Within mBJ, Mg1 N2 Si1 (R-3m) is found to have a calculated largest energy gap near the Fermi level of 5.401 eV and a calculated energy gap between occupied and unoccupied states of 5.401 eV. In the lab, Mg1 N2 Si1 (Pna21) shows a band gap of 5.6 eV (X-ray emission and absorption). Within HSE06, Al1 Ca1 La1 O4 (I4mm) is found to have a calculated largest energy gap near the Fermi level of 4.518 eV and a calculated energy gap between occupied and unoccupied states of 4.518 eV. A nanosheet of Sb2 Te3 (-2% in-plane biaxial strain) was studied in HSE03, where its calculated largest energy gap near the Fermi level equals 0.973 eV and its calculated energy gap between occupied and unoccupied states equals 0.973 eV. Within PBEsol, a gallium dopant on a tungsten site in S2 W1 (P63/mmc) (25% Ga doping) (remark: doubtful) is found to have a calculated largest energy gap near the Fermi level of 0.498 eV. In experiments on S2 W1 (layered van der Waals crystal, P63/mmc), the band gap is 1.4 eV (300 K, ionic liquid-gated ambipolar transistor transfer curves).